Calculated properties

Within PBEsol, Ta3N5 [Imm2] (-1.5% biaxial strain in the (001) plane) is found to have a mean atomic volume of 11.1 Å³ per atom. In experiments on unstrained Ta3N5 (Cmcm), the volume is 12.73 Å³/atom (diffraction).

Within PET-OMAD-S (machine-learned potential), monoclinic ordered In0.5Ga0.5Sb [No. 8] (biaxially strained by +1.2% in the (100) plane) is found to have a mean atomic volume of 32.0 Å³ per atom.

Within MACE-MPA-0 (machine-learned potential), orthorhombic W3C [No. 62] is found to have a mean atomic volume of 13.1 Å³ per atom.

In2Ga2N3Sb [Pm] was studied in PBE, where its mean atomic volume equals 17.3 Å³ per atom.

Within GFN1-xTB (tight binding), orthorhombic SnSi5Ge6 [No. 25] (uniaxial strain ∥ [010]: -1.5%) is found to have a mean atomic volume of 23.6 Å³ per atom.

GaAlN2 [R-3m] was studied in WC, where its mean atomic volume equals 9.0 Å³ per atom.

WAlN2 [P3m1] was studied in rSCAN, where its mean atomic volume equals 11.0 Å³ per atom.

orthorhombic CaCO3 [No. 62] (uniaxial strain ∥ [001]: -2%) was studied in PBE, where its mean atomic volume equals 12.8 Å³ per atom. Experiment gives unstrained CaCO3 (Pnma) a volume of 11.35 Å³/atom (diffraction).